Computed values

| compound | space group | theory | remark | volume [Å³ per atom] | measured |
|---|---|---|---|---|---|
| FeTe | Cmcm | SevenNet-l3i5 (machine-learned potential) | doubtful: it relaxed to a cell whose proportions differ from the given one's by over 8% | 18 | FeTe (P63/mmc): volume 17.67 Å³/atom (diffraction) |
| HfCl3 | No. 193 | PBE+D3(BJ) | - | 25 | - |